{"formula": "LaNi2As2", "sg": "I4/mmm", "xc": "r²SCAN", "V/N [A^3/atom]": 17}
{"formula": "AgGaSbCl", "sg": "R3m", "case": "(11-20) surface, 6.5 Å film", "xc": "PBE+rVV10L", "ionization energy [eV]": 5.3}
{"formula": "wurtzite AlN", "sg": "P63mc", "case": "neutral Al interstitial, 36-atom cell, Al-rich", "xc": "LDA", "remark": "doubtful: it includes the strain energy of another functional's geometry", "defect formation energy [eV]": 9.5}
{"formula": "MgGeN2", "sg": "P3m1, #156", "case": "(11-20) slab, 4.8 Å thick layer", "xc": "GGA-PBEsol", "ionization energy [eV]": 5.3}
{"formula": "3R-MoS2", "sg": "R3m", "case": "sheet, 4 layers", "xc": "PBE+D3(BJ)", "remark": "doubtful", "electron affinity [eV]": 4.2, "experiment": "MoS2 (P63/mmc): electron affinity 4 eV"}
{"formula": "Hf2Zr2TaNbN6", "sg": "C2", "xc": "GGA-PBEsol", "computed energy gap [eV]": 0.0}
{"formula": "rock-salt CsCl", "sg": "Fm-3m", "xc": "PET-OMAD-S (machine-learned potential)", "V/N [A^3/atom]": 41, "experiment": "volume 43.24 Å³/atom (diffraction)"}
{"formula": "Pt", "case": "(110) slab, 12.5 Å thick layer", "xc": "GGA-PBE", "D(E) averaged from about 0.2 eV below to about 0.2 eV above EF [states/eV per atom]": 1.787}
{"formula": "In2Ga2PSb3", "sg": "R3m", "xc": "PET-OMat-S (machine-learned potential)", "c44 [GPa]": 20.76}
{"formula": "Te", "sg": "P3121, #152", "case": "(0001) slab, 10.0 Å thick layer", "xc": "SCAN", "computed energy gap [eV]": 0.0, "experiment": "bulk Te (P3221): band gap 0.33 eV"}
{"formula": "ThTe2I2", "sg": "C2/m, #12", "case": "neutral Th-site vacancy, 30-atom cell, μi = μi(pure element)", "xc": "r²SCAN", "remark": "doubtful: it includes the strain energy of another functional's geometry", "defect formation energy [eV]": 6.9}
{"formula": "Si2GeSn", "sg": "R3m", "case": "(11-20) surface, 6.1 Å film, hydrogen-capped", "xc": "GGA-PBEsol", "ionization energy [eV]": 4.7}